First-principles data

Task: estimate the HSE result for HoHBr2 (P63/mmc) (remark: 4f levels left out).
Answer: calculated smallest direct band-gap energy Eg,dir 4.67 eV

Task: estimate the r²SCAN result for AuBeCsS2 (Cmme).
Answer: formation energy -1.01 eV atom⁻¹

Task: estimate the r²SCAN result for Hg2Eu (P6/mmm).
Answer: bulk modulus B 42 GPa

Q: What does r²SCAN give for Ni2KF6 (Fm-3m)?
A: The bulk modulus B is 105 GPa.

Q: What does r²SCAN give for PdNa2F4 (P21/c)?
A: The ρ is 3.97 g/cm^3, the energy relative to competing phases is -31 meV/atom and the cohesive energy is 3.73 eV atom⁻¹.

Task: estimate the r²SCAN result for gadolinium borate (P21/c).
Answer: net magnetic moment μ 0.00 μB/atom
When GdBO3 (C2/c) is measured, the saturation moment per atom is 1.32 μB (powder, 2 K, magnetisation saturated in 9 T).

Q: What does r²SCAN give for Ni4KSe3 (P4/mmm)?
A: The average volume per atom is 17.7 Å3/atom.

Task: estimate the r²SCAN result for Al4CoBaSi2 (P4/mmm).
Answer: shear modulus of elasticity 59 GPa and elastic modulus 146 GPa

Q: What does r²SCAN give for Ti2LaRbO6 (Pmm2)?
A: The average volume per atom is 12.3 Å3/atom.

Q: What does r2SCAN+D4 give for As2Te6Cl4 (C2)?
A: The average volume per atom is 35.1 Å3/atom.

Task: estimate the r²SCAN result for FeMn2AgTe4 (P-4m2).
Answer: largest atom-resolved magnetic moment 4.26 Bohr magnetons, saturation magnetization 0.24 T, magnitude of the spin polarisation P at the Fermi energy 100 % and FM stabilisation energy against the most favourable competing order -85.4 meV per magnetic atom

Q: What does r²SCAN give for ordered Hg0.5Cd0.5Sb (P212121)?
A: The average volume per atom is 29.8 Å3/atom.

Q: What does r²SCAN give for FePbO3 (Pm-3m) (remark: the magnetic order is undecided)?
A: The net magnetic moment μ is 0.80 μB/atom.

Q: What does r²SCAN give for V4C3N (Pm-3m)?
A: The ρ is 5.93 g/cm^3, the energy relative to competing phases is 93 meV/atom, the cohesive energy is 6.49 eV atom⁻¹ and the density of states at the Fermi level is 0.40 per eV per atom.

Q: What does r²SCAN give for UPS (P4/nmm)?
A: The average volume per atom is 20.0 Å3/atom.
As measured, it has a volume of 19.34 Å³/atom (diffraction).

Task: estimate the r2SCAN+U result for Fe11NaO16 (Cm).
Answer: largest atom-resolved magnetic moment 3.93 Bohr magnetons, saturation magnetization 0.49 T and FM stabilisation energy against the most favourable competing order -147 meV per magnetic atom